Calculated properties

Task: estimate the rigid-ion Morse (force field) result for GeSi2O6 (C222, no. 21) (+3.6% biaxial strain in the (100) plane).
Answer: atomic volume 15 Å^3/atom

Q: What does PET-OMAD-S (machine-learned potential) give for ordered Sn0.5Ge0.5 (Imm2, no. 44) (+3.6% uniaxial strain along [010])?
A: The atomic volume is 29 Å^3/atom.

Task: estimate the PBEsol result for Cd2AsI (R-3m, no. 166) (-1% biaxial strain in the (10-10) plane).
Answer: atomic volume 26 Å^3/atom

Task: estimate the PET-MAD-S 1.6 (machine-learned potential) result for AgCuS (Cmcm, no. 63) (+0.75% biaxial strain in the (100) plane).
Answer: atomic volume 18 Å^3/atom
Experimentally, unstrained AgCuS (Cmcm) has a volume of 18.00 Å³/atom (diffraction).

Q: What does MACE-MPA-0 (machine-learned potential) give for ZnHgSSe (Pmm2) (+3% biaxial strain in the (001) plane)?
A: The atomic volume is 26 Å^3/atom.

Q: What does PET-OMat-S (machine-learned potential) give for Ir6Pt (R-3m) (+1% uniaxial strain along [0001])?
A: The atomic volume is 15 Å^3/atom.

Q: What does rev-vdW-DF2 give for Ge4SSe2Te (Pm, no. 6)?
A: The atomic volume is 24 Å^3/atom.

Task: estimate the MACE-MPA-0 (machine-learned potential) result for MgBi2O5 (Cmcm).
Answer: atomic volume 16 Å^3/atom

Task: estimate the PBE result for NaPO3 (R-3c, no. 167).
Answer: atomic volume 8 Å^3/atom
Measurements on NaPO3 (P21/c) find a volume of 13.12 Å³/atom (diffraction).

Q: What does PBEsol give for ordered BaSi1.5Ge0.5 (C2, no. 5)?
A: The atomic volume is 25 Å^3/atom.

Task: estimate the PBEsol result for YInN2 (R-3m) (at 3 GPa).
Answer: atomic volume 13 Å^3/atom

Q: What does AM05 give for CuO (P6_3/mmc, no. 194) (at 2.5 GPa)?
A: The atomic volume is 11 Å^3/atom.
In experiments on CuO (C2/c) at ambient pressure, the volume is 10.11 Å³/atom (diffraction).

Task: estimate the r2SCAN result for TaNb6N7 (R-3, no. 148) (at 6 GPa).
Answer: atomic volume 11 Å^3/atom

Q: What does PBE+rVV10L give for BaSnO3 (Imma, no. 74)?
A: The atomic volume is 14 Å^3/atom.
Experiment gives BaSnO3 (Pm-3m) a volume of 13.87 Å³/atom (diffraction).

Q: What does SevenNet-0+D3(BJ) (machine-learned potential) give for Bi3AsO7 (P-1, no. 2)?
A: The atomic volume is 14 Å^3/atom.

Q: What does GFN1-xTB (tight binding) give for GaAl5PAs5 (P3m1, no. 156) (-0.75% biaxial strain in the (0001) plane)?
A: The atomic volume is 17 Å^3/atom.